Cd3Hg2Se5 (No. 160), ε_biax = -0.5% in the (10-10) plane | PET-OMat-S (machine-learned potential) (remark: without LO-TO splitting) | highest phonon wavenumber at q = 0 (without LO–TO splitting): 179 cm⁻¹
ScCuAl2 (No. 12) | optPBE-vdW | calculated E_gap: 0.00 eV
D03 Fe3Ge, +2.4% [111] uniaxial strain, lateral dimensions fixed | HSE06 | net magnetization: 2.14 μ_B/atom [measured: unstrained Fe3Ge (Fm-3m): saturation moment per atom = 1.323 μB (saturation magnetisation)]
palmierite-type Ba3Nb2O8 (R-3m), -2% biaxial strain in the (10-10) plane | r2SCAN | energy relative to the unstrained structure: 6.641 meV/atom | mean biaxial stress (tension positive): -3.103 GPa
SnPb2O4 (No. 1), ε_biax = +1.5% in the (001) plane | r²SCAN+rVV10 | maximum first-shell Pb–neighbour separation r_max: 2.263 Å | strain perpendicular to the (001) plane: -1.265 %
CoCu4 (C2/m) | EAM (force field) | volume per atom: 11.7 Å³ per atom
Cu3In2GaTe6 (Cm) | PBEsol | near-Fermi-level density of states (DOS, window half-width ≈ 0.4 eV): 0.165 states/eV per atom | Hill-averaged shear modulus G_H: 18.62 GPa | isotropic Young's modulus in the Voigt–Reuss–Hill (VRH) scheme: 49.80 GPa | maximum zone-centre phonon frequency ω_max of the modelled cell: 219.9 cm⁻¹ | energy relative to the composition-weighted average of CuGaTe2 and CuInTe2 in their R3m forms: 0.173 meV/atom | Poisson's ratio (Hill): 0.337
tin sesquiselenide (No. 164) | optB88-vdW | near-Fermi-level density of states (DOS, window half-width ≈ 0.2 eV): 0.475 states/eV per atom
HfZrPd2 (No. 47), keeping the HfZrAu2 lattice | r2SCAN (remark: doubtful) | polarization-averaged intraband plasma energy: 5.954 eV
BaMgSn2Te4 (No. 10) | mBEEF | volume per atom: 34.0 Å³ per atom
Ni4ZnAl3 (No. 123) | PBEsol | volume per atom: 11.7 Å³ per atom
bismuth telluride chloride (No. 186) | PBE0@PBE | calculated minimum direct energy gap: 2.387 eV [measured: band gap = 0.77 eV (an absorption edge that doping may raise slightly, at 5 K, by infrared transmission, on thin flakes)]
CaRuNiO6 (No. 149) | HSE06 | net magnetization: 0.22 μ_B/atom
FrK4Br5 (Immm), +2.4% uniaxial strain along [010] | HSEsol | calculated E_gap: 5.14 eV
MgZn2O3 (No. 119), ε_biax = +1% in the (001) plane | PBEsol+U | volume per atom: 11.4 Å³ per atom
Ba2HfS2Se2 (No. 139) | HSE06 | volume per atom: 28.8 Å³ per atom
Cs2Na3LiF6 (No. 5) | HSE06 | calculated minimum direct energy gap: 8.121 eV
TaV2N (C2/m) | PET-OMat-S (machine-learned potential) | bulk modulus: 227 GPa
Au2B (No. 58) | BLYP | near-Fermi-level density of states (DOS, window half-width ≈ 0.4 eV): 0.323 states/eV per atom
Ni2CuIn4 (No. 139) | r²SCAN+rVV10 | formation energy: -0.08 eV per atom
NiCu2Pt (No. 123) | vdW-DF-C09 | formation energy: -0.04 eV per atom
In2TeSe (No. 8), +3% [010] uniaxial strain, lateral dimensions fixed | r²SCAN+D3(BJ) (remark: doubtful: it relaxed to a cell whose proportions differ from the given one's by over 8%) | energy relative to the unstrained structure: 5.410 meV/atom | uniaxial stress (+ tensile, − compressive): 1.871 GPa
Y4Ga2N (No. 139) | HSE06 | volume per atom: 23.4 Å³ per atom
RbO (No. 71) | HSE06@PBE | calculated minimum direct energy gap: 3.684 eV
barium indium oxide (No. 46), +2.4% [100] uniaxial strain, lateral dimensions fixed | HSE06 | calculated E_gap: 2.08 eV [measured: Ba2In2O5 (Ima2): optical gap = 2.94 eV (at an unstated temperature, by diffuse reflectance spectroscopy, on a polycrystal)]
ScNi2In (Fm-3m) | LAK | formation energy: -0.37 eV per atom
Ca3MgPAsI2 (No. 6) | HISS+SOC | hole conductivity effective mass (directional harmonic mean): 0.570 m_e | energy relative to the composition-weighted average of Ca4PAsI2 and Mg4PAsI2 in their P2/m forms: -20.53 meV/atom
InB3Sb4 (No. 160), external pressure of 10 GPa | r²SCAN+SOC | near-Fermi-level density of states (DOS, window half-width ≈ 0.2 eV): 0.244 states/eV per atom
rock-salt PbTe (Fm-3m), +3.6% uniaxial strain along [111] | SG4 | lowest q = 0 optical phonon frequency ν_opt (minus sign if imaginary): 37.86 cm⁻¹
LiSnP (No. 186), keeping the LiZnP lattice | PBEsol (remark: doubtful) | near-Fermi-level density of states (DOS, window half-width ≈ 0.2 eV): 0.336 states/eV per atom
SnSi3 (No. 156), -3% uniaxial strain parallel to [0001] | r2SCAN | lowest q = 0 optical phonon frequency ν_opt (minus sign if imaginary): 61.43 cm⁻¹ | average lattice thermal conductivity at 300 K: 55.62 W/mK | κ_L (⊥ c, 300 K): 66.30 W/mK | c-axis phonon thermal conductivity κ_ph at T = 300 K: 34.27 W/mK | orientation-averaged phonon thermal conductivity at 300 K for isotopically pure material: 63.73 W/mK
AlInO2 (No. 107), -2% uniaxial strain parallel to [110] | r2SCAN | ε(0): 9.1